First-principles data

## La2Mn2O3Se2 (space group I4/mmm)
r2SCAN results
E_f: -2.54 eV per atom

## WNi6Al (space group P4/mmm)
r2SCAN results
E_f: -0.19 eV per atom

## rock-salt SrTe (space group Fm-3m)
HSE06 results
E_f: -1.96 eV per atom

## HoCu2Ge2 (space group I4/mmm)
r2SCAN+rVV10 results
E_f: -0.56 eV per atom

## Sc4SeS2 (space group R-3m)
r2SCAN results
E_f: -1.73 eV per atom

## Ba3As2P (space group P-62m)
r2SCAN results
E_f: -1.28 eV per atom

## AuScO2 (space group R-3m)
HSE06 results
E_f: -2.32 eV per atom

## LaIrGe2 (space group Cmcm)
r2SCAN results
E_f: -0.89 eV per atom

## Zr4GeSb3 (space group Pm-3m)
r2SCAN results
E_f: -0.69 eV per atom

## Hf2AsO2 (space group I4/mmm)
r2SCAN results
E_f: -2.59 eV per atom

## HoCo2Ge2 (space group I4/mmm)
r2SCAN results
E_f: -0.56 eV per atom

## Er2NiS (space group R-3m)
r2SCAN results
E_f: -1.25 eV per atom

## βI-Li2CoSiO4
r2SCAN+U results
E_f: -2.45 eV per atom

## MgMo2O4 (space group Fd-3m)
r2SCANh results
E_f: -2.13 eV per atom

## Li4TaO5 (space group C2/m)
r2SCAN+rVV10 results
E_f: -2.42 eV per atom

## Tb3As2S (space group Immm)
r2SCAN+rVV10 results
E_f: -2.05 eV per atom

## HfTaAs (space group Pnma)
r2SCAN results
E_f: -0.80 eV per atom

## DyAlCO (space group R-3m), spin-restricted
r2SCAN results
E_f: -1.86 eV per atom

## Ba2CoTeO6 (space group P-3m1)
r2SCAN results
E_f: -2.11 eV per atom

## SmAsO4 (space group I41/a)
r2SCAN results
E_f: -2.60 eV per atom

## Sc2SiI2 (space group R-3m)
r2SCAN results
E_f: -1.16 eV per atom

## Ca2Nb2O7 (space group P-31m)
r2SCAN results
E_f: -3.08 eV per atom
measured: Ca2Nb2O7 (P21): formation enthalpy -3346 kJ/mol (298.15 K)

## double perovskite Ca2ScNbO6
r2SCAN results
E_f: -3.42 eV per atom

## CuWO3F2 (space group P21/m)
r2SCAN+U results
E_f: -2.08 eV per atom